1. BiScSe<sub>3</sub> in Pnma: r2SCAN ρ 5.99 g cm⁻³, energy relative to the most stable decomposition products 16 meV/atom, cohesive energy 3.96 eV per atom
2. InAsSe in C2/m: HSE06 theoretical E<sub>g</sub> 0.0 eV
3. B2 LuAu: r2SCAN volume 22 Å³ per atom; vs experimental value: volume = 21.35 Å³/atom (diffraction)
4. CaFe2O4-type strontium yttrium oxide: HSE06 net magnetic moment μ 0.0 μB/atom
5. (201) Mg<sub>2</sub>Pd<sub>4</sub>CdTl surface in Pbam: r2SCAN (remark: on (201), next to Pd) activation barrier E<sub>a</sub> for dissociative adsorption of H<sub>2</sub>(g) calculated with the r2SCAN functional 0.118 eV, E<sub>FS</sub>(H<sub>2</sub> dissociation, adjacent fragments, r²SCAN) -0.64 eV, energy of the H<sub>2</sub> dissociation transition state with the r2SCAN functional 0.12 eV
6. epsilon-Ag3Sn in Pmmn: r2SCAN+rVV10 volume 18 Å³ per atom; vs experimental value: volume = 18.49 Å³/atom (diffraction)
7. TiGe in Pnma: r2SCAN formation energy -0.6 eV per atom
8. hafnium monoboride in Cmcm: r2SCAN+rVV10 formation energy -0.8 eV per atom; vs experimental value: HfB (phase not stated): formation enthalpy = -47 kcal/mol (298 K)
9. Tl<sub>2</sub>Mg(CO<sub>3</sub>)<sub>2</sub> in R-3m: r2SCAN+rVV10 net magnetic moment μ 0.0 μB/atom
10. (0001) Ru<sub>2</sub>Pt<sub>3</sub> surface in R-3m: r2SCAN DFT-r2SCAN adsorption energy of atomic hydrogen -0.50 eV, DFT-r2SCAN adsorption energy of atomic sulfur -1.564 eV, r2SCAN-calculated ΔΔE_ads(H − S) 1.07 eV
11. Pt4Cu3Ge in I4/mmm: r2SCAN compression modulus 213 GPa
12. MnIr<sub>2</sub> in Cm: r2SCAN formation energy -0.3 eV per atom
13. Be<sub>35</sub>MoO<sub>36</sub> in P3m1: r2SCAN0 theoretical E<sub>g</sub> 3.7 eV
14. Mg<sub>2</sub>SiN<sub>4</sub> in P-4: r2SCAN ρ 2.57 g cm⁻³, cohesive energy 4.28 eV per atom
15. Zr48Si15Bi in P1: r2SCAN ρ 6.22 g cm⁻³, energy relative to the most stable decomposition products 29 meV/atom, cohesive energy 5.97 eV per atom, electronic DOS g(E<sub>F</sub>) 0.99 per eV per atom
16. (0001) LaPt<sub>4</sub>B surface in P6/mmm: r2SCAN surface energy γ 1.5 J/m2
17. Bi<sub>24</sub>TaAs<sub>7</sub>S<sub>48</sub> in P1: r2SCAN+rVV10 formation energy -0.4 eV per atom
18. ordered Mg<sub>0.25</sub>Hg<sub>0.75</sub>Te in I-42m: r2SCAN+rVV10 formation energy -0.4 eV per atom
19. (110) pyrochlore bismuth pyrotitanate surface: r2SCAN (remark: perhaps lowered by a distortion) surface energy γ 0.8 J/m2
20. La<sub>2</sub>Cu<sub>3</sub>Zn<sub>2</sub> in Cmcm: r2SCAN root mean square Fermi velocity 3.66 10⁵ m/s, ħω_p,a 3.96 eV, plasma frequency ω<sub>p</sub> along b 3.04 eV, c-axis plasma frequency 3.15 eV
21. potassium nitrate phase II: G₀W₀@r2SCAN theoretical E<sub>g</sub> (G0W0) 7.62 eV
22. (110) L21 Ni<sub>2</sub>HfAl surface, no spin: PBEsol work function φ 4.1 eV
23. InPS<sub>4</sub> in I-4: HSE06 theoretical E<sub>g</sub> 3.5 eV; vs experimental value: band gap = 3.44 eV
24. Y16C7OS8 in P-1, no spin: HSE06 volume 19 Å³ per atom